First-principles data

compound  symmetry  case  functional  remark  result  experiment
TiRuIrAl  P4mm  (110) in-plane biaxial strain of +1.2%  DFT-PBEsol  -  lowest optical-branch frequency at the BZ center (negative for an imaginary mode) 135.2 cm⁻¹  -
PtNiGeSi  Pm  -  DFT-PBEsol  doubtful: it includes the strain energy of another functional's geometry  E_f -0.52 eV/atom  -
layered LiNiO₂  R-3m  -  DFT-PBE  -  magnetic moment 0.25 Bohr magnetons per atom  -
ordered W₀.₅Mo₀.₅Se₂  -  sheet  hybrid DFT (HSE06)  -  computed E_g 2.09 eV  -
Ta₆HfSiC₄  P-6m2  -  DFT-PBE  -  cell volume per atom 13.7 A^3/atom  -
Pt₂Cu₂Al  I4/mmm  -  SevenNet-l3i5 (machine-learned potential)  doubtful: it relaxed to a cell whose proportions differ from the given one's by over 8%  single-crystal elastic constant C11 186.3 GPa; single-crystal elastic constant C12 199.5 GPa; single-crystal elastic constant C13 182.8 GPa; single-crystal elastic constant C33 218.7 GPa; single-crystal elastic constant C44 67.47 GPa  -
Ti2SiGe3  C2  +0.5% uniaxial strain along [001]  DFT-PBEsol  -  average DOS within approximately ±0.2 eV of the Fermi level 0.370 states/eV per atom  -
cubic perovskite BaTiO₃  -  [001] axis strained by +4.5%, remaining dimensions unchanged  DFT-PBE  doubtful  m_h* (harmonic average over directions) 1.200 mₑ  -
CdMnTe₂  P4/mmm  -  DFT-PBE  not the ground state  average DOS within approximately ±0.2 eV of the Fermi level 0.243 states/eV per atom; average band velocity magnitude at E_F 5.655 10⁵ m/s; spin polarisation near the Fermi level 69.56 %; maximum local spin moment 4.525 μ_B  -
ordered In₀.₅Al₀.₅P₀.₅As₀.₅  P3m1  -  DFT-PBEsol  -  cell length a 4.079 Å; unit-cell parameter c 6.695 Å; calculated density 4.265 g cm⁻³; mean nearest-neighbor separation 2.436 Å; shortest In–neighbor distance in the first coordination shell 2.523 Å; distance from In to its farthest first-shell neighbor 2.633 Å  -
TaWMo  Fmm2  (001) in-plane biaxial strain of -1.6%  DFT-PBEsol  -  average DOS within approximately ±0.2 eV of the Fermi level 0.453 states/eV per atom; average band velocity magnitude at E_F 8.349 10⁵ m/s  -
ordered W₀.₇₅Mo₀.₂₅Ge₀.₂₅Si₁.₇₅  Imm2  (001) in-plane biaxial strain of +1.2%  DFT-PBEsol  -  average DOS within approximately ±0.4 eV of the Fermi level 0.139 states/eV per atom; E_strained − E_unstrained 5.931 meV per atom; mean in-plane stress (negative in compression) 5.861 GPa  -
Al2PAs  R-3m  -  DFT-PBEsol  -  average DOS within approximately ±0.2 eV of the Fermi level 0.318 states/eV per atom; average band velocity magnitude at E_F 7.213 10⁵ m/s; isotropically averaged Drude plasma energy 5.468 eV; basal-plane Drude plasma energy ħω_p 5.574 eV; bare c-axis plasma frequency ω_p,c 5.247 eV; directionally averaged resistivity–mean free path product 14.07 10⁻¹⁶ Ω m²  -
Au  -  (001) in-plane biaxial strain of +1.6%  PET-OMAD-S (machine-learned potential)  -  cell volume per atom 17.0 A^3/atom  unstrained Au (Fm-3m): volume = 16.96 Å³/atom (diffraction)
Ba₂BiSbO₆  Fm-3m  +1% uniaxial deformation along [111]  DFT-PBE  -  cell volume per atom 16.4 A^3/atom  unstrained Ba2BiSbO6 (Fm-3m): volume = 15.79 Å³/atom (diffraction)
ordered Hf₀.₂₅Zr₀.₇₅O₂  Pmm2  (001) in-plane biaxial strain of +1%  DFT-PBE  -  E_strained − E_unstrained 3.854 meV per atom; mean in-plane stress (negative in compression) 5.429 GPa  -